DFT results

Q: What does r2SCAN0 give for GaB$_3$N$_2$P$_2$ (Pmm2)?
A: The theoretical band-gap energy is 1.8 eV.

Q: What does PBEsol give for Y$_3$ScIn$_4$B$_4$N$_{12}$ (P3m1)?
A: The theoretical band-gap energy is 0.3 eV.

Task: estimate the r2SCAN result for lanthanum yttrium titanium oxide (LaY$_2$TiO$_6$) (P3m1).
Answer: theoretical band-gap energy 0.0 eV

Q: What does PBEsol give for MoReTe4 (P-6m2)?
A: The theoretical band-gap energy is 0.0 eV.

Task: estimate the GW (G0W0 from LDA) result for niobium iron antimonide (NbFeSb) (F$\bar{4}$3m).
Answer: theoretical band-gap energy 0.3 eV
In the lab, it shows a band gap of 0.51 eV (at an unstated temperature, from high-temperature transport measurements).

Q: What does WC give for titanium oxide (TiO$_2$) (P4$_2$/mnm) (keeping the GeO$_2$ lattice)?
A: The theoretical band-gap energy is 2.0 eV.
Experiment gives unstrained TiO2 (rutile, P42/mnm) a band gap of 3.05 eV (298 K).

Task: estimate the PW91 result for tin carbide (SnC) (Cm).
Answer: theoretical band-gap energy 0.0 eV

Task: estimate the PBE+D3(BJ) result for ordered GaTe$_{0.5}$Se$_{0.5}$ (P$\bar{3}$m1) (biaxially strained by -2% in the (0001) plane).
Answer: theoretical band-gap energy 0.6 eV
When GaTe0.5Se0.5 (alloy, monoclinic, C2/m) is measured, the band gap is 1.8 eV (nanostructure, photoluminescence).

Task: estimate the SCAN result for cubic SrTiO$_3$.
Answer: theoretical band-gap energy 2.2 eV
Experimentally, it has a band gap of 3.2 eV (bulk).

Q: What does r2SCAN give for a two-dimensional crystal of titanium tin telluride (TiSnTe$_4$)?
A: The theoretical band-gap energy is 0.0 eV.

Q: What does HSE06 give for MgO (F-43m)?
A: The theoretical band-gap energy is 5.2 eV.
As measured, MgO (rock salt, Fm-3m) has a band gap of 7.83 eV.

Task: estimate the HSE06@PBE result for a sheet of W2MoS4Se2 (+2% biaxial strain in its plane).
Answer: theoretical band-gap energy 2.0 eV